Formula	Space group	measured	Theory	Formation energy [eV/atom]
tetragonal LiCuCoF6	P42nm, No. 102	-	r2SCAN+U	-2.30
tetragonal CsTl2VSe4	I-42m, No. 121	-	r2SCAN+rVV10	-0.85
monoclinic Ba2Co(BO3)2	C2/m, No. 12	-	r2SCAN+U	-2.75
tetragonal ScCo4Ge6	I-42m, No. 121	-	r²SCAN	-0.24
ZrTi5Ru6	Immm	-	r²SCAN	-0.79
tetragonal ordered La3In0.75Ga0.25	P4/mmm, No. 123	-	r²SCAN	-0.36
monoclinic Li8CdTl3	Cm, No. 8	-	r²SCAN	-0.26
rhombohedral NaSr3UO6	R-3c, No. 167	-	r2SCAN+U	-3.14
orthorhombic Ba6InGe2	Immm, No. 71	-	r²SCAN	-0.51
tetragonal Na5LuW4O16	I41/a, No. 88	-	r²SCAN	-2.52
orthorhombic POBr3	Pnma, No. 62	formation enthalpy = -458.6 kJ/mol, or -0.9506 eV/atom (298.15 K)	r2SCAN+rVV10	-0.85
Zr6VRu5	Immm	-	r²SCAN	-0.60
triclinic C20H6F8N6O6	P-1, No. 2	-	r2SCAN+rVV10	-0.50
monoclinic Ni2Sn5	C2/c, No. 15	-	r²SCAN	0.02
MnPO4	C2/c	-	r2SCAN+U	-2.28
monoclinic Sc4Pt2Zn5	P2/m, No. 10	-	r²SCAN	-0.62
monoclinic Sr2GdNbO6	P21/c, No. 14	-	r²SCAN	-3.34
tetragonal MgZrNi2Bi2	I-42d, No. 122	-	r²SCAN	-0.41
FeAl	P21/m	FeAl (Pm-3m): formation enthalpy = -50 kJ/mol (thermochemical measurement)	r²SCAN	-0.22
triclinic C7H18Br2N4OPdS	P-1, No. 2	-	r2SCAN+rVV10	-0.20
tetragonal TlCuBr2F	P4/mmm, No. 123	-	r²SCAN	-1.01
tetragonal Ti4Nb3Al9	P4/mmm, No. 123	-	r²SCAN	-0.40
hexagonal NpIr3B2	P6/mmm, No. 191	-	r²SCAN	-0.67
rhombohedral Cu3ZnGe	R-3m, No. 166	-	r²SCAN	0.01